{"formula": "Na3LuBr6", "sg": "#146", "xc": "DFT (r2SCAN)", "remark": "doubtful", "m_e* [m₀]": 0.34}
{"formula": "Ga2SbS4", "sg": "#87", "case": "+0.8% (001) biaxial strain", "xc": "MACE-MPA-0 (machine-learned potential)", "remark": "without LO-TO splitting", "highest optical phonon frequency at Γ [cm⁻¹]": 369}
{"formula": "HfSi5Mo2Ru4", "sg": "I4/mmm", "xc": "DFT (PBEsol)", "ΔH_f [eV per atom]": -0.56}
{"formula": "Rb2LiScF6", "sg": "#225", "xc": "DFT (r2SCAN)", "remark": "without LO-TO splitting", "highest optical phonon frequency at Γ [cm⁻¹]": 497}
{"formula": "Rb2SnCl6", "sg": "#148", "xc": "BLYP", "V/N [Å^3/atom]": 34.3, "measured": "Rb2SnCl6 (Fm-3m): volume 28.94 Å³/atom (diffraction)"}
{"formula": "Sc2NiAs", "sg": "#38", "case": "(001) biaxial strain, ε_∥ = -3%, ε_⊥ = 0", "xc": "DFT (PBEsol)", "remark": "without LO-TO splitting", "highest optical phonon frequency at Γ [cm⁻¹]": 302}
{"formula": "KCa2InI6", "sg": "#146", "xc": "DFT (PBEsol)", "ΔH_f [eV per atom]": -1.51}
{"formula": "delafossite ScCuO2", "sg": "#166", "case": "ε_[1-100] = -0.8%, uniaxial", "xc": "DFT (r2SCAN)", "calculated E_g^dir [eV]": 2.455, "measured": "unstrained ScCuO2 (3-layer polytype, R-3m): optical gap 3.88 eV (powder, UV-vis absorption spectra)"}
{"formula": "TaWInC", "sg": "P-6m2", "xc": "PET-MAD-S 1.6 (machine-learned potential)", "compression modulus [GPa]": 158}
{"formula": "NaHF2", "sg": "R-3m", "xc": "DFT (PBEsol)", "average ε_∞": 1.732, "directionally averaged long-wavelength refractive index": 1.316, "optical anisotropy Δn (n_e − n_o)": 0.074, "measured": "refractive index 1.26 (at 589 nm, middle principal value)"}
{"formula": "ScZrAl4", "sg": "#216", "case": "same cell size and shape as ScZrGa4", "xc": "DFT (r2SCAN)", "dimensionless electron–phonon coupling λ_el-ph": 0.105, "conduction-electron mean free path at 300 K [nm]": 17.22}
{"formula": "Ca2Cu2PAs", "sg": "#187", "xc": "MACE-MPA-0 (machine-learned potential)", "ΔH_f [eV per atom]": -0.83}
{"formula": "In2Ga2AlAs5", "sg": "#119", "case": "+1.6% (001) biaxial strain", "xc": "r2SCANh+SOC", "calculated E_g^dir [eV]": 1.078, "energy difference ΔE with respect to the unstrained lattice [meV per atom]": 4.062, "half-trace of the in-plane stress tensor (compression negative) [GPa]": 1.614}
{"formula": "MgZn4O5", "sg": "I4/mmm", "case": "+1.5% biaxial strain in the (100) plane, other dimensions held", "xc": "PET-OMAD-S (machine-learned potential)", "energy difference ΔE with respect to the unstrained lattice [meV per atom]": 5.105, "half-trace of the in-plane stress tensor (compression negative) [GPa]": 5.438}
{"formula": "ZnCdSSe", "sg": "#8", "case": "-0.5% (001) biaxial strain", "xc": "DFT (PBEsol)", "energy difference ΔE with respect to the unstrained lattice [meV per atom]": 0.309, "half-trace of the in-plane stress tensor (compression negative) [GPa]": -0.423}
{"formula": "Al3NP2", "sg": "#156", "case": "-3% (0001) biaxial strain", "xc": "DFT (r2SCAN)", "remark": "without LO-TO splitting", "highest optical phonon frequency at Γ [cm⁻¹]": 697}
{"formula": "Sr4ZnCdBi4", "sg": "#8", "xc": "DFT (r2SCAN)", "ΔH_f [eV per atom]": -0.86}
{"formula": "LaCu2Ga3", "sg": "#191", "case": "+1.6% (10-10) biaxial strain", "xc": "optB88-vdW", "V/N [Å^3/atom]": 18.1}
{"formula": "InSiS3", "sg": "#162", "xc": "rVV10", "V/N [Å^3/atom]": 22.4}
{"formula": "ZnB2GeO6", "sg": "#148", "xc": "DFT (r2SCAN)", "V/N [Å^3/atom]": 8.7}
{"formula": "Sc4O4IBr3", "sg": "Cm", "xc": "HSE06+D3(BJ)", "ΔH_f [eV per atom]": -3.06}
{"formula": "TiAs", "sg": "#187", "xc": "PBEsol+DMFT", "largest persistent d-electron local moment in the paramagnet [μB]": 0.345, "largest equal-time local magnetic moment of any d shell [μB]": 1.630, "quasiparticle mass enhancement 1/Z": 1.291}
{"formula": "Ra2ZrSnO6", "sg": "#225", "xc": "DFT (PBEsol)", "V/N [Å^3/atom]": 14.7}
{"formula": "Cd2Mg3ZnSe6", "sg": "P1", "xc": "r2SCAN0", "calculated bandgap energy [eV]": 3.58}
{"formula": "hcp Pd", "xc": "DFT (LDA)", "remark": "doubtful", "mean Fermi speed [10⁵ m/s]": 2.422}
{"formula": "wurtzite GaN", "sg": "P63mc", "case": "+1.2% uniaxial strain along [1-100]", "xc": "Stillinger-Weber (force field)", "energy difference ΔE with respect to the unstrained lattice [meV per atom]": 1.441, "uniaxial normal stress (compression negative) [GPa]": 3.357}
{"formula": "K2Li2SeTe", "sg": "#99", "case": "ε_[110] = +2.4%, uniaxial", "xc": "DFT (PBEsol)", "calculated E_g^dir [eV]": 2.362}
{"formula": "γ′-GaSe", "xc": "r2SCAN0", "calculated bandgap energy [eV]": 2.59, "measured": "GaSe (phase not stated): band gap 2.05 eV (298 K)"}
{"formula": "CdSn4S5", "sg": "#79", "xc": "DFT (LDA)", "remark": "doubtful: the gap is so narrow that the bands may be crossed or inverted", "calculated E_g^dir [eV]": 0.128}
{"formula": "LaTiPt2Ga", "sg": "#119", "xc": "hybrid DFT (HSE06)", "compression modulus [GPa]": 130}
{"formula": "rock-salt HfN", "sg": "#225", "case": "-1% (111) biaxial strain", "xc": "DFT (r2SCAN)", "electronic DOS in a window of about ±0.2 eV centered on the Fermi energy [states/eV per atom]": 0.292, "mean Fermi speed [10⁵ m/s]": 11.16, "directionally averaged bare plasma frequency [eV]": 9.318, "Drude plasma frequency for light polarized in the basal plane [eV]": 9.301, "Drude plasma energy ħω_p along the c axis [eV]": 9.352, "directionally averaged resistivity–mean free path product [10⁻¹⁶ Ω m²]": 6.668, "measured": "HfN (Fm-3m): plasma energy 8.09 eV (film, 295 K, Drude-Lorentz fit to published optical spectra), plasma energy 7.3 eV (film, 295 K, Drude-Lorentz fit to published optical spectra), plasma energy 8.01 eV (film, 295 K, Drude-Lorentz fit to published optical spectra)"}
{"formula": "BaPd2As2", "sg": "#123", "xc": "vdW-DF2", "remark": "without LO-TO splitting", "highest optical phonon frequency at Γ [cm⁻¹]": 175}